Calculated properties

[SevenNet-l3i5 (machine-learned potential)] H6PdPt [R-3], -1.6% (10-10) biaxial strain: V/N = 8.6 Å³ per atom
[DFT-HSE06] AgAuLi2S2 [C2/m] (remark: doubtful: it includes the strain energy of another functional's geometry): energy of mixing ΔE_mix (reference states: LiAgS and LiAuS, both in space group Cmme) = -12.49 meV atom⁻¹
[WC] MgCdS2 [R3m], -0.5% uniaxial strain along [0001]: calculated lowest direct band-gap energy E_dir = 1.940 eV
[HISS] AlBCu2S4 [I-4]: V/N = 16.2 Å³ per atom
[DFT-r2SCAN] Co3Fe2Pt [P4mm] (remark: without LO-TO splitting): top zone-centre optical mode = 279 cm^-1
[r2SCAN+rVV10] gallium antimonide (remark: doubtful: it includes the strain energy of another functional's geometry): formation energy per atom = -0.20 eV per atom [observed: formation enthalpy -41.9 kJ/mol]
[DFT-HSE06] Cd2Rb2S4Sr [C2/m], +2% (001) biaxial strain: calculated lowest direct band-gap energy E_dir = 2.659 eV
[DFT-PBEsol] Ag2ZnAsS4 [I-42m]: elastic constant C33 = 86.17 GPa, elastic constant C44 = 17.72 GPa, νH = 0.441, isotropic aggregate VP = 4.097 km/s, shear sound speed (polycrystalline) = 1.333 km/s, θD from the mean sound velocity = 162.3 K
[r2SCAN+D3(BJ)-ATM] Li2NaNb3O6 [Cm] (remark: doubtful): electron effective mass = 1.58 m_0
[SCAN+rVV10] BiCl6Li2Rb [R-3]: formation energy per atom = -1.76 eV per atom
[DFT-PBEsol] ordered Mg0.5Cd0.5CN2 [R-3m], SL with (m, n) = (1, 1): harmonic average of the effective mass of holes over crystal directions = 1.192 m_0, VRH shear modulus G = 24.55 GPa, Hill-averaged Young's modulus = 68.05 GPa, elastic constant C11 = 125.5 GPa, elastic constant C12 = 54.78 GPa, elastic constant C13 = 76.42 GPa
[SevenNet-0 (machine-learned potential)] AlB2P3 [P3m1]: wavenumber of the lowest-lying optical phonon at the Brillouin zone centre (negative if imaginary) = 113.8 cm^-1
[DFT-HSE06] HfO4Zn2 [C2/m]: calculated band gap Eg = 4.59 eV
[MACE-MPA-0+D3(BJ) (machine-learned potential)] Ca2O3Zn [Pnma]: formation energy per atom = -2.64 eV per atom
[N12] B2Bi7Ga2In3 [R3m]: calculated band gap Eg = 0.00 eV
[DFT-r2SCAN] Ag5F8La [I-4m2]: V/N = 15.3 Å³ per atom
[DFT-PBEsol] sodium zinc arsenate [I-4] (remark: without LO-TO splitting): top zone-centre optical mode = 808 cm^-1
[MACE-MPA-0 (machine-learned potential)] Br6CdLi2Sn [R3], +0.75% (10-10) biaxial strain: V/N = 28.8 Å³ per atom
[B3PW91] ordered Ba0.5Sr0.5Te [P4/mmm], external pressure of 3 GPa: calculated band gap Eg = 2.60 eV
[DFT (LDA)] GeO6SSr [P312] (remark: doubtful: it includes the strain energy of another functional's geometry): formation energy per atom = -2.12 eV per atom
[TASK] LuBiO2I2 [P4mm]: harmonic average of the effective mass of holes over crystal directions = 0.657 m_0
[WC] ordered PtS0.5Se0.5 [P-4m2], ε_[110] = -3%, uniaxial (remark: doubtful: the gap is so narrow that the bands may be crossed or inverted): calculated band gap Eg = 0.14 eV
[SCAN+rVV10] 3R-WS2 [R3m], +2.4% uniaxial strain along [1-100]: V/N = 18.2 Å³ per atom [observed: unstrained WS2 (R3m): volume 17.74 Å³/atom (diffraction)]
[DFT-r2SCAN] D03 triiron silicide, ε_[001] = -0.8%, uniaxial: crystallographic density Dx = 7.302 g/cm3, mean nearest-neighbor separation = 2.436 Å, minimum first-shell coordination distance d_min of Si = 2.436 Å, longest Si–X distance (X = first-shell neighbor) = 2.436 Å, average transverse strain = 0.387 % [observed: unstrained Fe3Si (D0_3, Fm-3m): density 7.25 g/cm³ (from lattice parameters)]
[TPSSh] FeKO6Sc2 [R-3]: calculated band gap Eg = 1.70 eV
[DFT-PBEsol] half-Heusler TaCoSn [F-43m] (remark: without LO-TO splitting): top zone-centre optical mode = 263 cm^-1
[DFT (LDA)] AlNiPdTi [F-43m]: formation energy per atom = -0.69 eV per atom
[DFT-r2SCAN] AlAuOSe [Cmme]: V/N = 15.9 Å³ per atom
[TPSS] ordered Al0.5Ga0.5Co [Fm-3m]: V/N = 11.4 Å³ per atom
[PET-OMat-S (machine-learned potential)] In4GaPAs4 [R3m], +4.5% biaxial strain in the (0001) plane: V/N = 29.7 Å³ per atom
[DFT-r2SCAN] As8Ca5 [C2/m] (remark: doubtful): electron effective mass = 0.41 m_0
[DFT-PBEsol] ordered Mg0.5Zn0.5KF3 [Fm-3m]: V/N = 13.0 Å³ per atom